Q: What does r2SCAN+rVV10 give for SrLuCuCoO5 (P4mm)?
A: The average volume per atom is 11.8 A^3/atom.

Q: What does r2SCAN give for Ir2Mg5Pt (No. 141)?
A: The average volume per atom is 15.9 A^3/atom.

Task: estimate the r2SCAN result for Ni9Pd3Ti4 (No. 38).
Answer: average volume per atom 12.3 A^3/atom

Task: estimate the r2SCAN result for HoMg (Pm-3m).
Answer: average volume per atom 26.9 A^3/atom
Experimentally, it has a volume of 26.79 Å³/atom (diffraction).

Q: What does r2SCAN give for As5CeSn4 (No. 166)?
A: The average volume per atom is 24.9 A^3/atom.

Task: estimate the HSE06+D3 result for OSeZr (No. 187).
Answer: average volume per atom 15.0 A^3/atom

Task: estimate the r2SCAN result for W2N3 (R-3m) (no spin).
Answer: average volume per atom 11.5 A^3/atom

Task: estimate the r2SCAN result for 9R-BaMnO3 (No. 166).
Answer: average volume per atom 12.9 A^3/atom
Experiment gives it a volume of 12.93 Å³/atom (diffraction).